Within DFT-r2SCAN, ordered ZnZr0.9375Ti0.0625N2 (Pm) is found to have a shear modulus of 45 GPa and a tensile modulus of 124 GPa.
Within DFT-PBEsol, Ni3ZnInGa (P-6m2) is found to have a shear modulus of 60 GPa and a tensile modulus of 157 GPa.
calcium metavanadate (CaV2O6) (C2/m) was studied in r2SCAN+U, where its shear modulus equals 30 GPa and its tensile modulus equals 69 GPa.
Within DFT-r2SCAN, Pt3AlO6 (P21/m) is found to have a shear modulus of 41 GPa and a tensile modulus of 103 GPa.
Sn2AsTe (R-3m) was studied in r2SCAN+rVV10, where its shear modulus equals 22 GPa and its tensile modulus equals 58 GPa.
BaBe8As2P4 (I-4m2) was studied in r2SCAN+rVV10, where its shear modulus equals 67 GPa and its tensile modulus equals 159 GPa.
Within DFT-r2SCAN, AuIrS2 (R-3m) is found to have a shear modulus of 41 GPa and a tensile modulus of 111 GPa.
Within DFT-r2SCAN, Sc2PdB3C3Bi (R3) is found to have a shear modulus of 64 GPa and a tensile modulus of 161 GPa.
Within r2SCAN+U, Ag3BiNiO6 (C2) is found to have a shear modulus of 26 GPa and a tensile modulus of 73 GPa.
Er2NiH6 (I4/mmm) was studied in DFT-r2SCAN, where its shear modulus equals 55 GPa and its tensile modulus equals 142 GPa.
Hf2C (R-3m) was studied in r2SCAN+D4, where its shear modulus equals 56.8 GPa and its tensile modulus equals 151 GPa.
Ba2InUS6 (Pmn21) was studied in DFT-r2SCAN, where its shear modulus equals 24 GPa and its tensile modulus equals 61 GPa.
Within r2SCAN+rVV10, Sn3Ta2O6 (P63/mcm) is found to have a shear modulus of 30 GPa and a tensile modulus of 82 GPa.
Rb7NbBi2Sb2 (Pmn21) was studied in r2SCAN+rVV10, where its shear modulus equals 5 GPa and its tensile modulus equals 14 GPa.
α-tin(II) sulfide was studied in DFT-r2SCAN, where its shear modulus equals 19 GPa and its tensile modulus equals 45 GPa. In the lab, it shows a shear modulus of 23.1 GPa (at room temperature, from the speeds of sound, on a sintered polycrystal) and a Young's modulus of 39.6 GPa (ultrasonic pulse echo).
braggite PdPt3S4 was studied in DFT-r2SCAN, where its shear modulus equals 50 GPa and its tensile modulus equals 136 GPa.